Nb5N4 (space group Cm) was studied in r²SCAN, where its volume equals 12.3 Å³/atom. Sr2Ca3O5 (space group P-3m1) was studied in r²SCAN, where its volume equals 15.1 Å³/atom. GaAlO3 (space group R3c) was studied in r2SCANh, where its volume equals 9.0 Å³/atom. α-quartz SiO2 (space group P3221) was studied in PBEsol, where its volume equals 12.8 Å³/atom. Experimentally, it has a volume of 12.56 Å³/atom (diffraction). rhombohedral lanthanum zirconium oxide La2ZrO5 (space group R-3m, rhombohedral) was studied in r²SCAN, where its volume equals 13.9 Å³/atom. Within r2SCAN+rVV10, AuGaTiS4 (space group P-1) is found to have a volume of 23.1 Å³/atom. cubic nickel platinum fluoride NiPtF6 (space group Fm-3m, cubic) was studied in r²SCAN, where its volume equals 14.9 Å³/atom. Experiment gives NiPtF6 (R-3) a volume of 12.00 Å³/atom (diffraction). Within r²SCAN, hexagonal Ta (space group P6/mmm, hexagonal) is found to have a volume of 18.7 Å³/atom. Experimentally, Ta (P-421m) has a volume of 18.44 Å³/atom (295 K, diffraction). monoclinic iron titanium tin oxide FeTiSnO6 (space group Cm, monoclinic) was studied in r2SCAN+U+rVV10, where its volume equals 12.4 Å³/atom. tetragonal ordered Hg0.5Zn0.5F2 (space group I41/a, tetragonal) was studied in r²SCAN, where its volume equals 13.1 Å³/atom. ZnInHfN3 (space group P63mc) was studied in r²SCAN, where its volume equals 13.2 Å³/atom. rhombohedral potassium titanium telluride KTiTe2 (space group R-3m, rhombohedral) was studied in r²SCAN, where its volume equals 30.4 Å³/atom. Within r²SCAN, monoclinic Sr2ZnO2(SeO4) (space group Pc, monoclinic) is found to have a volume of 15.4 Å³/atom. Within r2SCAN+rVV10, Bi2NbO5 (space group P-1) is found to have a volume of 15.2 Å³/atom. triclinic nickel niobium oxide Ni3NbO6 (space group P-1, triclinic) was studied in r2SCAN+U, where its volume equals 10.7 Å³/atom. tetragonal intermetallic La2MnGa10 (space group I4/mmm, tetragonal) was studied in r²SCAN, where its volume equals 19.5 Å³/atom. rhombohedral Ca3TbAlTi3O12 (space group R3, rhombohedral) was studied in B3LYP, where its volume equals 12.2 Å³/atom. Within r²SCAN, rhombohedral Ti3Mo2C3N2 (space group R-3m, rhombohedral) is found to have a volume of 9.9 Å³/atom. orthorhombic intermetallic CaNb6Ga (space group Cmcm, orthorhombic) was studied in r²SCAN, where its volume equals 19.9 Å³/atom. monoclinic titanium iridium oxide TiIr2O7 (space group C2/m, monoclinic) was studied in r2SCAN+rVV10, where its volume equals 10.9 Å³/atom. triclinic manganese scandium titanium oxide MnScTiO5 (space group P-1, triclinic) was studied in r2SCAN+U, where its volume equals 10.9 Å³/atom. Ag3RuCl6 (space group C2/m) was studied in r2SCAN+rVV10, where its volume equals 22.4 Å³/atom. Within r²SCAN, tetragonal intermetallic V2Al (space group I4/mmm, tetragonal) is found to have a volume of 14.1 Å³/atom. Within r²SCAN, hexagonal copper scandium sulfide CuScS2 (space group P63/mmc, hexagonal) is found to have a volume of 21.7 Å³/atom. Experiment gives CuScS2 (P3m1) a volume of 18.40 Å³/atom (diffraction).